formula  symmetry  case  theory  remark  result  experiment
Sn3PbGe4Si4  Cm  -  GFN1-xTB (tight binding)  -  volume 26.5 Å³/atom  -
MgGeN2  P21/c  -1% isotropic strain within the (010) plane  PET-OMAD-S (machine-learned potential)  -  volume 12.3 Å³/atom  -
HfNbTiO6  P3m1  -  LDA  -  calculated band gap 0.00 eV  -
Mg5Zn3S4Se4  Cm  -  PBEsol  -  direction-averaged hole mass mh (harmonic mean) 0.513 mₑ  -
GaAl5As6  Pmm2  -  PBE  -  longest As bond length in the first coordination shell 2.492 Å  -
Rb2AgTaS4  Fddd  at the lattice parameters of Cs2AgTaS4  r2SCAN  -  nearest-neighbor distance averaged over all atoms 2.649 Å; avg. NN distance at the Rb site (8 neighbors) 3.739 Å  -
alpha-Pt2Si  -  -  MACE-MPA-0 (machine-learned potential)  doubtful; without LO-TO splitting  top zone-centre optical mode 304 cm⁻¹  -
Mn2FeSb  F-43m  -  PBEsol  doubtful; without LO-TO splitting  top zone-centre optical mode 252 cm⁻¹  -
rock-salt InP  Fm-3m  -  GFN1-xTB (tight binding)  -  volume 20.1 Å³/atom  InP (F-43m): volume = 25.41 Å³/atom (diffraction)
InGaS2  P63mc  -  PBE+D3(BJ)  -  bulk modulus 32 GPa  -
TiNbCo6  P-6m2  sheared by +1.5% between the [0001] and [1-100] axes  PBEsol  -  density of states N(E) averaged over approximately EF ± 0.2 eV 1.167 states/eV per atom; largest atomic spin magnetic moment 0.000 μB; E_strain 0.905 meV/atom; τ 1.676 GPa  -
TlCrOF3  P21  -  PBE+U  -  unit-cell edge length a 5.214 Å; b 5.212 Å; lattice parameter c 6.808 Å; ∠(a, c) of the conventional cell 90.40 degrees  -
Ge5SiN8  I-4  -  LDA  -  average electron effective mass 0.28 mₑ  -
Zn4GeSiO8  I-4  -  MACE-MPA-0 (machine-learned potential)  -  softest optical mode frequency at q = 0 (negative if unstable) 92.81 cm⁻¹  -
ReSSe  R3m  -  PBE+D3(BJ)  -  volumetric mass density 9.225 g cm⁻³; nearest-neighbor distance averaged over all atoms 2.435 Å; unit-cell edge length a 3.131 Å; lattice parameter c 18.91 Å; avg. NN distance at the Re site (6 neighbors) 2.472 Å  -
NaMg4Sc  F-43m  -  PBE  doubtful: it includes the strain energy of another functional's geometry  E_f 0.10 eV/atom  -
L10 PtPd  P4/mmm  -0.5% isotropic strain within the (001) plane  PBEsol  -  perpendicular strain ε⊥ along the (001) normal 0.720 %  -
Ti2ReRu  Fm-3m  -  PBE  -  volume 14.9 Å³/atom  -
LiBiTi2O6  Pmm2  -  SevenNet-0 (machine-learned potential)  -  softest optical mode frequency at q = 0 (negative if unstable) 53.17 cm⁻¹  -
CsAsF6  R-3  -  r2SCAN  -  E_f -2.67 eV/atom  -
NbNiSi  F-43m  at a pressure of 1.5 GPa  LDA  -  volume 14.3 Å³/atom  -
InGe  I-4m2  -  r2SCAN  -  E_f 0.23 eV/atom  -
TaRu3N4  P-3m1  -  WC  -  total magnetic moment per atom 0.00 μ_B/atom  -
RhIrO4  Cmmm  uniaxially strained by +1.6% along [001]  PBEsol  -  unit-cell edge length a 6.265 Å; b 6.315 Å; lattice parameter c 3.167 Å; volumetric mass density 9.518 g cm⁻³; nearest-neighbor distance averaged over all atoms 1.944 Å; distance from rhodium to the closest atom in its first coordination shell 1.966 Å  -